Simulation summary

| crystal | symmetry | case | method | remark | result | experimental value |
|---|---|---|---|---|---|---|
| orthorhombic GeSi2O6 | C222 | +2% (100) biaxial strain, out-of-plane dimension fixed | GGA-PBEsol | - | ⟨σ_∥⟩ (tension positive) 4.931 GPa | - |
| monoclinic NbTaTi2Si8 | Pm | - | r²SCAN | - | V/N 14.5 Å³/atom | - |
| alpha-aluminum trifluoride | - | - | GGA-PBE | doubtful | hole effective mass (harmonic mean over directions) 3.284 m₀ | - |
| RhCuAl2 | P4/mmm | - | LDA | - | V/N 12.7 Å³/atom | - |
| trigonal Sn2ZnNi | P-3m1 | - | LDA | - | V/N 18.1 Å³/atom | - |
| monoclinic SnSiO4 | P2 | (100)-plane biaxial strain: +1.6% | MACE-MPA-0 (machine-learned potential) | - | V/N 15.1 Å³/atom | - |
| tetragonal AlCuNiRu | P4mm | under uniaxial strain of +2% in the [001] direction | RPBE | - | theoretical E_gap 0.00 eV | - |
| BaPbZr2O6 | I-42m | - | HSEsol | - | theoretical E_g (direct) 4.547 eV | - |
| orthorhombic SnZnCdO4 | Imma | (010)-plane biaxial strain: +1.6% | GGA-PBE | - | total energy per atom referenced to zero strain 3.967 meV per atom; ⟨σ_∥⟩ (tension positive) 2.865 GPa | - |
| NiO (nickel monoxide) | - | ultrathin sheet, uniaxially strained in-plane by -1.2%, normal to a shortest lattice vector | GGA-PBEsol | - | vacuum work function 4.96 eV | - |
| rhombohedral GaTe (gallium(II) telluride) | R3m | - | rev-vdW-DF2 | - | shear modulus (VRH average) 15.84 GPa; modulus of elasticity (Hill average) 39.06 GPa; relative total energy (P-6m2 phase taken as zero) -1.39 meV per atom; Hill-averaged Poisson ratio 0.233 | - |
| hexagonal CuAl | P-6m2 | under uniaxial strain of -1% in the [1-100] direction | EAM (force field) | - | total energy per atom referenced to zero strain 0.530 meV per atom; uniaxial stress (tension positive) -1.313 GPa | - |
| trigonal FeCrCN | P3m1 | (0001)-plane biaxial strain: -1.6% | GGA-PBEsol | - | net spin moment 0.50 μB/atom | - |
| orthorhombic AlInMn4B4 | Cmmm | FM state | GGA-PBEsol | - | unit-cell parameter a 2.853 angstrom; b 11.85 angstrom; c lattice constant 5.673 angstrom; D_calc 7.011 g cm⁻³; average distance from each atom to its closest neighbor 2.022 angstrom | - |
| tetragonal Ni3Pd3FeMn | P-4m2 | - | GGA-PBEsol | - | net spin moment 1.19 μB/atom | - |
| CdMnTe2 | Cm | +1.5% shear strain between [100] and [010] | HSEsol | - | net spin moment 0.00 μB/atom | - |
| monoclinic Sn2Ge2SeS2Te | Pm | uniaxial [001] strain of +1.6%, laterally clamped | PBE0@PBE | - | theoretical E_g (direct) 1.605 eV | - |
| orthorhombic NiCoFe | Imm2 | under uniaxial strain of +2% in the [100] direction | GGA-PBE | - | net spin moment 1.60 μB/atom | unstrained Fe0.3333Co0.3333Ni0.3333 (alloy, Fm-3m): saturation moment per atom = 1.7 μB (5 K, SQUID magnetometry) |
| Sc6VTe2 | P-62m | - | MACE-MPA-0 (machine-learned potential) | without LO-TO splitting | highest Γ-point phonon frequency 187 cm-1 | - |
| GaP | R-3m | - | MACE-MPA-0 (machine-learned potential) | - | bulk modulus K 84 GPa | GaP (F-43m): bulk modulus = 88.7 GPa |
| orthorhombic NaSi2N3 | Cmc21 | under uniaxial strain of -2.4% in the [010] direction | GGA-PBEsol | - | lowest Γ-point phonon frequency excluding acoustic modes (imaginary reported as negative) 203.4 cm-1; orientationally averaged electronic relative permittivity ε_r,∞ 4.197; directionally averaged long-wavelength refractive index 2.049 | - |
| hexagonal AgCl (silver(I) chloride) | P63mc | - | GGA-PBE | without LO-TO splitting | highest Γ-point phonon frequency 191 cm-1 | AgCl (Fm-3m): highest zone-centre phonon = 119 cm⁻¹ (25 K, far-infrared reflection) |
| HfO2 | P42/nmc | - | WC | - | conduction-band effective mass 0.87 m₀ | - |
| Ti7C3N4 | I4mm | at 4.5 GPa | optB88-vdW | - | density of states N(E) averaged over approximately E_F ± 0.4 eV 0.317 states/eV per atom | - |